Simulation summary

Na₃LiBr₂Cl₂ (Cmm2, orthorhombic) / PET-OMat-S (machine-learned potential) / volume per atom: 30.5 Å^3/atom
hawleyite (CdS) / PBEsol / volume per atom: 24.8 Å^3/atom; vs experiment: volume = 24.81 Å³/atom (diffraction)
Ga₄Al₂P₃As₃ (Cm, monoclinic) / LDA / volume per atom: 21.0 Å^3/atom
hexagonal YPdAl (P-62m) / r2SCAN / volume per atom: 19.9 Å^3/atom
Pb₂STe (R3̄m, rhombohedral) / PBEsol / volume per atom: 29.2 Å^3/atom
InS (P63/mmc) / CHGNet 0.3.0+D3(BJ) (machine-learned potential) / volume per atom: 26.1 Å^3/atom; vs experiment: InS (Pnnm): volume = 23.29 Å³/atom (diffraction)
Ag₃SbO₄ (P4̄3n, cubic) / r2SCAN / volume per atom: 15.4 Å^3/atom
SnS2 (Fd-3m) / PET-MAD-S 1.6 (machine-learned potential) / volume per atom: 23.6 Å^3/atom
KNaAg₂Se₂ (Cm, monoclinic) / PBE / volume per atom: 27.6 Å^3/atom
Al₃In₂GaP₃As₃ (Cm, monoclinic) / revPBE+D3(BJ) / volume per atom: 22.8 Å^3/atom
Li₄Zn₃CdP₄ (P4̄3m, cubic) / PET-OMAD-S+D3(BJ) (machine-learned potential) / volume per atom: 15.3 Å^3/atom
Ga₄AlSb₅ (R3m, rhombohedral) / PBEsol / volume per atom: 28.7 Å^3/atom
SrCa3Pb12 (Im-3m) / PET-OMAD-S (machine-learned potential) / volume per atom: 29.1 Å^3/atom
TiSnS4 (Imma) / MACE-MPA-0+D3(BJ) (machine-learned potential) / volume per atom: 21.1 Å^3/atom
Sr₂MgH₆ (P3̄m1, trigonal) / PBEsol / volume per atom: 11.7 Å^3/atom
IrRuSe₄ (P2₁/c, monoclinic) / LDA / volume per atom: 17.7 Å^3/atom
Hf₄CN₂ (I4/mmm, tetragonal) / PET-OMat-S (machine-learned potential) / volume per atom: 13.6 Å^3/atom
Ba₂TiNbS₆ (P3̄m1, trigonal) / MACE-MPA-0 (machine-learned potential) / volume per atom: 23.7 Å^3/atom
rock-salt AlN / PET-OMat-S (machine-learned potential) / volume per atom: 8.4 Å^3/atom; vs experiment: AlN (P63mc): volume = 10.43 Å³/atom (diffraction)
BiSb₃Te₆ (Cm, monoclinic) / LDA / volume per atom: 31.4 Å^3/atom
GaTi (R3̄m, rhombohedral) / r2SCAN / volume per atom: 15.6 Å^3/atom
SnSiO₄ (C222₁, orthorhombic) / PBE+D3(BJ) / volume per atom: 15.5 Å^3/atom
Zn₂Cd₃S₃Se₂ (Cm, monoclinic) / Stillinger-Weber (force field) / volume per atom: 23.9 Å^3/atom
Na3LiF4 (Pm-3m) / r2SCAN / volume per atom: 11.3 Å^3/atom
AlIn2Ga9Se12 (P31m) / PBE+D3(BJ) / volume per atom: 25.5 Å^3/atom
NaPH₆ (R3̄m, rhombohedral) / PET-OMat-S (machine-learned potential) / volume per atom: 9.0 Å^3/atom
HgZrS₃ (R3̄c, rhombohedral) / PET-MAD-S 1.6 (machine-learned potential) / volume per atom: 22.7 Å^3/atom
Ge₃SiO₈ (C2, monoclinic) / SevenNet-0 (machine-learned potential) / volume per atom: 15.6 Å^3/atom
CdZn₃O₄ (Amm2, orthorhombic) / PBEsol / volume per atom: 13.5 Å^3/atom
Na2Pb7 (P-3m1) / r2SCAN / volume per atom: 33.5 Å^3/atom
Li₂ClF (P4/mmm, tetragonal) / PBEsol / volume per atom: 12.7 Å^3/atom
Ba3GeO5 (I4/mcm) / rigid-ion Morse (force field) / volume per atom: 17.6 Å^3/atom